First-principles data

[HSE] Eu3HgSTe3 (R3m, #160), under biaxial strain of +1% in the (11-20) plane: largest spin moment on one atom = 6.963 μB
[HSE] CuGeF6 (R-3): largest spin moment on one atom = 0.889 μB
[HSE] LiZnFeO3 (C2, #5): largest spin moment on one atom = 4.173 μB
[TASK] CeBr3 (Cmcm, #63): largest spin moment on one atom = 1.018 μB
[r²SCAN] Sr2VGeO6 (Fm-3m, #225), [001]–[110] shear strain: +0.75%: largest spin moment on one atom = 0.976 μB, energy relative to the unstrained cell = -8.863 meV/atom
[LDA] Ba2VO3 (C2/m, #12): largest spin moment on one atom = 2.091 μB
[AM05] Co2Ir3Al4 (Pmmm, #47), parallel magnetic moments: largest spin moment on one atom = 1.662 μB
[PBEsol+SOC] USiO4 (I41/amd): largest spin moment on one atom = 1.662 μB, largest orbital moment on one atom, in size = 2.391 μB
[PBEsol+SOC] hexagonal Gd2O3 (P-3m1), +1.6% biaxial strain in the (11-20) plane: largest spin moment on one atom = 6.737 μB, largest orbital moment on one atom, in size = 0.016 μB
[GGA-PBEsol] NiMnSb2O8 (Cmmm, #65): largest spin moment on one atom = 2.743 μB
[r²SCAN] Ni3AgO4 (Fm-3m, #225): largest spin moment on one atom = 0.510 μB
[MS1] tetragonal copper nitroprusside (FeCuC5N6O), under biaxial strain of -0.8% in the (110) plane: largest spin moment on one atom = 0.742 μB
[GGA-PBEsol] MoCo (Pm-3m, #221), in the unit cell of TiCo: largest spin moment on one atom = 1.329 μB
[HLE17] MnTiCl6 (R-3), +1.12% shear strain between [11-20] and [0001]: largest spin moment on one atom = 4.614 μB
[AM05] CsRb2MnO4 (I-42m): largest spin moment on one atom = 1.539 μB
[GGA-PBEsol] CaV2Se4 (Pnma) (remark: doubtful: two programs disagree under PBEsol): largest spin moment on one atom = 1.773 μB
[r²SCAN+SOC] HfCrRuAl (F-43m), +2.4% biaxial strain in the (111) plane: largest spin moment on one atom = 3.294 μB, largest orbital moment on one atom, in size = 0.031 μB
[TM] CrFI2 (Immm, #71): largest spin moment on one atom = 2.919 μB
[GGA-PBEsol] Ce2O2S (P-3m1, #164), under biaxial strain of +3% in the (0001) plane: largest spin moment on one atom = 0.800 μB, energy relative to the unstrained cell = 19.55 meV/atom, mean in-plane stress, positive in tension = 5.520 GPa
[r²SCAN] Gd3SbO3 (C2/m, #12), external pressure of 5 GPa (remark: not the ground state): largest spin moment on one atom = 6.911 μB
[r²SCAN] Na3Mn2AsO6 (C2/m, #12), in the unit cell of Na3Mn2SbO6: largest spin moment on one atom = 4.495 μB
[r²SCAN] CrTi2SiC4 (P3m1, #156): largest spin moment on one atom = 2.149 μB
[r²SCAN] RbNaMoF6 (P312, #149): largest spin moment on one atom = 1.296 μB
[HSE] KCoF3 (P4/mmm, #123): largest spin moment on one atom = 2.776 μB; vs experimental value: ordered moment = 3.33 μB (powder, for Co, neutron diffraction)
[GGA-PBEsol] NbCoSi (F-43m, #216), in the unit cell of MoCoSi: largest spin moment on one atom = 0.000 μB
[PBEsol+D3] C14H20CuF12N2O2 (P2/c, #13), external pressure of 1.5 GPa: largest spin moment on one atom = 0.539 μB
[PBEsol+SOC] Cr4SnS8 (F-43m, #216), up-up-down-down antiferromagnetic order: largest spin moment on one atom = 2.587 μB, largest orbital moment on one atom, in size = 0.022 μB, energy relative to the parallel start = 15.72 meV per Cr atom
[HSE] Hf2TiCrN4 (Pmm2), -1.6% biaxial strain in the (100) plane: largest spin moment on one atom = 2.831 μB
[HSE] Cr4Ge2CN (P-3m1, #164), spins antiparallel between neighbouring (11-20) planes: largest spin moment on one atom = 3.066 μB
[r²SCAN+rVV10] Rb2LiMnH6 (P-3m1, #164): largest spin moment on one atom = 1.700 μB, orbital moment of the most magnetic element = -0.010 μB
[GGA-PBEsol] Mn4Ir3PtSn4 (P-43m, #215), parallel magnetic moments: largest spin moment on one atom = 3.410 μB, density of states within about 0.4 eV of the Fermi level = 0.813 states/eV per atom, spin polarisation near the Fermi level = -26.89 %
[mBEEF] Sr2FeTaO6 (P4/mmm, #123) (remark: doubtful: the k-mesh, or the interpolation on it, may be too coarse): largest spin moment on one atom = 4.013 μB